DFT results

At the PBE level, trigonal VHfTaC3 [P-3m1] (-1.6% uniaxial strain parallel to [0001]) shows a volume of 10.9 Å³ per atom.

According to r2SCAN, cubic KAgGeF6 [F-43m] has a volume of 16.5 Å³ per atom.

At the PBE level, MnFePd3Ni3 [P4mm] shows a net moment of 1.19 μB per atom.

According to MACE-MPA-0 (machine-learned potential), orthorhombic iron(III) niobate [Cmcm] has a bulk modulus of 75 GPa.

According to PBE, antiperovskite Cr3GaN [Pm-3m] (+1.5% uniaxial strain along [111]) has a density of states within about 0.2 eV of the Fermi level of 1.052 states/eV per atom, an energy relative to the unstrained cell of 1.663 meV/atom and a uniaxial stress, positive in tension of 3.280 GPa.

According to HSE03, a sheet of SnAsSe3 (+4.8% uniaxial strain in its plane, at right angles to a shortest lattice vector, other dimensions held) has an ionization potential of 5.63 eV.

According to SevenNet-0 (machine-learned potential), tetragonal RhIrAl2 [P4/mmm] has an energy of formation of -1.02 eV per atom.

At the PBEsol level, rhombohedral nickel orthotellurate [R3] (FM spin arrangement) shows an energy of formation of -0.82 eV per atom. In the lab, Ni3TeO6 (R3) shows a formation enthalpy of -1265 kJ/mol (powder, 298 K, transpiration vapour pressure).

According to PBEsol, hexagonal K4PCl [P-6m2] has a mean electron mass of 0.18 electron masses.

At the PBE+D4 level, Ba2CaB2O6 [C2/m] (-3% biaxial strain in the (001) plane) shows a calculated smallest direct gap of 4.208 eV.

According to SevenNet-0 (machine-learned potential), monoclinic CdZnO2 [Cm] has a volume of 14.6 Å³ per atom.

At the PBE+U level, Sr4MoMn3O12 [P4/mmm] shows a volume of 12.3 Å³ per atom.

At the RPBE level, GeSi3 [P3m1] (-1.2% biaxial strain in the (0001) plane) shows an energy relative to the unstrained cell of 3.947 meV/atom and a mean in-plane stress, positive in tension of -2.471 GPa.

According to HSE06, a freestanding sheet of Sn3Se5S (remark: doubtful: the run may have ended in a false, metastable or unconverged electronic or spin state) has an ionization potential of 6.72 eV.

According to rev-vdW-DF2, rhombohedral NiBrI [R3m] ((0001) biaxial strain, ε∥ = +2%, ε⊥ = 0) has a largest spin moment on one atom of 1.247 μB, an energy relative to the unstrained cell of 5.868 meV/atom and a mean in-plane stress, positive in tension of 1.879 GPa.

According to SCAN, orthorhombic gallium antimonide [Cmcm] (at 2 GPa) has a density of states within about 0.2 eV of the Fermi level of 0.380 states/eV per atom and a mean Fermi velocity of 9.636 10⁵ m/s.

According to PBEsol, monoclinic In7GaPSb7 [Cm] has a density of 5.610 g/cm³, a mean distance to the nearest neighbour of 2.709 Å, a lattice constant a of 29.54 Å, a lattice constant b of 4.517 Å, a lattice constant c of 7.825 Å and a β of the conventional cell of 95.09 °.

At the PBE level, Sm4FeCd [F-43m] shows a volume of 26.7 Å³ per atom.

At the vdW-DF level, hexagonal CoCu [P-6m2] ((10-10) biaxial strain, ε∥ = +1.6%, ε⊥ = 0) shows a density of states within about 0.2 eV of the Fermi level of 0.987 states/eV per atom, a mean Fermi velocity of 3.284 10⁵ m/s, a spin polarisation near the Fermi level of -66.65 % and a largest spin moment on one atom of 1.613 μB.

According to PET-OMat-S (machine-learned potential), monoclinic B3PAsSb [Cm] has a bulk modulus of 123 GPa.

According to PBE, CaAl2 [P6/mmm] (started as P6/mmm) (remark: without LO-TO splitting) has a top optical phonon of 343 cm⁻¹.

According to PBEsol+D3(BJ), monoclinic Au2In3 [C2/m] (remark: doubtful: it includes the strain energy of another functional's geometry) has an energy of formation of -0.07 eV per atom.

At the r2SCAN level, tetragonal LaAlPb [I4_1md] shows a density of states within about 0.2 eV of the Fermi level of 0.346 states/eV per atom.

According to HSE06@PBE, zinc-blende indium phosphide (under biaxial strain of +1% in the (001) plane) has a calculated smallest direct gap of 0.932 eV. In experiments on unstrained InP (zincblende, F-43m), the band gap is 1.34 eV (300 K).

At the LDA level, rock-salt SrTe [Fm-3m] shows a calculated smallest direct gap of 2.252 eV. In the lab, it shows a smallest direct gap of 3.6 eV (optical spectroscopy).

According to GLLB-SC, trigonal SnSi5C6 [P3m1] (under biaxial strain of +2.4% in the (0001) plane) has a mean electron mass of 0.43 electron masses.

At the r²SCAN+D3(BJ) level, monoclinic NbTe2 [C2/m] (+1.6% biaxial strain in the (001) plane) shows a calculated band gap of 0.00 eV. In experiments on unstrained NbTe2 (C2/m), the band gap is 0 eV (a metal, no gap).

According to PBE, rhombohedral ScInN2 [R-3m] (under biaxial strain of -0.8% in the (0001) plane) has a calculated smallest direct gap of 2.673 eV.

At the PBE+D3(BJ) level, 2H-gallium(II) sulfide (under biaxial strain of -1.5% in the (0001) plane) shows a calculated band gap of 1.67 eV. When unstrained GaS (P63/mmc) is measured, the band gap is 2.53 eV.

According to PBE+D3(BJ), hexagonal WSeTe [P-6m2] (under biaxial strain of +1.5% in the (0001) plane) has a lattice constant a of 3.435 Å, a lattice constant c of 13.20 Å, a density of 9.611 g/cm³, a mean distance to the nearest neighbour of 2.640 Å, a shortest distance from Se to its first shell of neighbours of 2.567 Å and a longest distance from Se to its first shell of neighbours of 2.567 Å.

At the PET-OMAD-S (machine-learned potential) level, tetragonal Ga5P4As [I-4m2] shows an elastic constant C44 of 57.01 GPa, a Poisson's ratio (Hill average) of 0.257, a Vickers hardness (empirical estimate) of 6.584 GPa, a longitudinal speed of sound in a polycrystal of 5.495 km/s, a transverse speed of sound in a polycrystal of 3.143 km/s and an elastic Debye temperature of 379.3 K.

At the rev-vdW-DF2 level, rhombohedral GeSi4C5 [R3m] shows a calculated band gap of 0.00 eV.